LC-ωPBE run on monoclinic Ca2CuF8 in C2/m, +3% biaxial strain in the (010) plane finished: highest spin magnetic moment among all atomic sites = 0.542 μB
PBEsol run on tetragonal UPtGa5 in P4/mmm (remark: doubtful) finished: highest spin magnetic moment among all atomic sites = 0.668 μB; vs lab value: ordered moment 0.25 μB (tetragonal, for U)
BEEF-vdW run on rhombohedral NpO2F2 in R-3m, +3% uniaxial strain along [11-20], other dimensions held finished: highest spin magnetic moment among all atomic sites = 1.108 μB, elastic strain energy = 5.282 meV per atom, uniaxial stress σ (positive in tension) = 3.659 GPa
HSE06 run on tetragonal EuHCl in P4/nmm, -0.5% uniaxial strain along [110] finished: highest spin magnetic moment among all atomic sites = 6.814 μB